Calculated properties

Compound  Symmetry  System  experiment  Theory  Remark  Result
cubic perovskite potassium niobate  -  -  KNbO3 (P4mm): volume = 12.98 Å³/atom (diffraction)  HSEsol  -  atomic volume 12 Å3/atom
monoclinic Ba₃Sr₂Ti₅O₁₅  C2/m  -  -  rVV10  -  unit-cell edge length a 16.957 Å; b-axis length 5.658 Å; lattice constant c 6.930 Å; angle between the a and c axes 105.79 deg
tetragonal CsAuBr3 perovskite  I4/mmm  -  -  optB88-vdW  -  atomic volume 34 Å3/atom
orthorhombic iridium disulfide  Pnma  -  a = 19.791, b = 3.567, c = 5.624 Å (diffraction, on the paper's own axes)  optB88-vdW  -  unit-cell edge length a 20.106 Å; b-axis length 3.610 Å; lattice constant c 5.697 Å
gamma-titanium aluminide  P4/mmm  -  TiAl (L1_0, P4/mmm): Young's modulus = 173 GPa (298 K); TiAl (γ, P4/mmm): shear modulus = 70.1 GPa, Poisson's ratio = 0.238  PBEsol  -  isotropic shear modulus 71.8 GPa; isotropic Young's modulus 180 GPa; Poisson's ratio of a randomly oriented polycrystal 0.253; stiffness matrix element C11 211 GPa; stiffness matrix element C12 62.5 GPa; stiffness matrix element C13 92.2 GPa
C14 HfAl2  P63/mmc  -  -  r2SCAN-L  -  heat of formation -0.5 eV per atom
CrB-type YSi  Cmcm  -  a = 4.25, c = 3.83 Å (on the paper's own axes)  SCAN  -  unit-cell edge length a 4.283 Å; b-axis length 10.546 Å; lattice constant c 3.830 Å
TlBiS2  R-3m  on the r2SCAN+rVV10 structure  band gap = 0.4 eV  HSE06 with spin-orbit coupling  -  computed band gap 0.3 eV
hedenbergite (CaFeSi₂O₆)  -  -  static permittivity = 8.99 (hedenbergite, diopside type)  PBE0  -  ε(0) 9
AlSb  F-43m  -  bulk modulus = 59.2 GPa  r²SCAN  -  bulk elastic modulus 56 GPa
chalcopyrite cadmium germanium arsenide  -  -  -  MS2  -  atomic volume 25 Å3/atom
fluorite cadmium fluoride  -  -  volume = 13.03 Å³/atom (diffraction)  revPBE+D3  -  atomic volume 14 Å3/atom
monoclinic gallium(III) sulfide  -  -  a = 11.117 Å (monoclinic ordered metal-deficient zinc blende, Cc setting, powder XRD, on the paper's own axes)  HSE06+D3  -  unit-cell edge length a 11.003 Å; b-axis length 6.342 Å; lattice constant c 6.980 Å; angle between the a and c axes 121.15 deg
Cu2ZnSnSe4  I-42m  -  a = 5.681, c = 11.34 Å (stannite, 300 K)  MS2  -  unit-cell edge length a 5.684 Å; lattice constant c 11.384 Å
tetragonal PtHg₂  P4/mmm  -  a = 4.687, c = 2.913 Å (diffraction)  vdW-DF3-opt2  -  unit-cell edge length a 4.765 Å; lattice constant c 2.963 Å
cubic barium fluoride  -  -  highest zone-centre phonon = 240.9 cm⁻¹ (fluorite, single crystal, 300 K, Raman spectroscopy)  optB88-vdW  without LO-TO splitting  maximum zone-center phonon frequency (no LO-TO splitting) 245 cm^-1
cubic Ba₂CoWO₆  Fm3̄m  -  -  r2SCAN, corrected for spin-orbit coupling  -  heat of formation -2.6 eV per atom
rock-salt CoO  Fm-3m  -  ordered moment = 3.8 μB (NaCl type, for Co, extrapolated to 0 K)  vdW-DF2  -  spin moment at the Co site 2.39 μ_B
monoclinic K₂CuGa₃Se₆  C2/c  -  -  BLYP  -  unit-cell edge length a 11.453 Å; b-axis length 11.485 Å; lattice constant c 21.470 Å; angle between the a and c axes 97.81 deg
zinc blende cadmium selenide  -  -  band gap = 1.7 eV (zincblende, 300 K)  HSE06  -  computed minimum direct energy gap 1.47 eV
CdI2-type hafnium ditelluride  -  -  -  SCAN  -  vL 2.35 km/s; S-wave velocity VS 1.46 km/s; θ_Debye 142 K
rhombohedral bismuth triiodide  -  -  volume = 42.23 Å³/atom (diffraction)  HSE06  -  atomic volume 50 Å3/atom
C15b ZrNi₅  -  -  Debye temperature = 485 K (AuBe5 type)  PBEsol  -  vL 6.18 km/s; S-wave velocity VS 3.31 km/s; θ_Debye 481 K
orthorhombic barium chromate  Pnma  -  band gap = 2.6 eV  BEEF-vdW  -  computed band gap 2.9 eV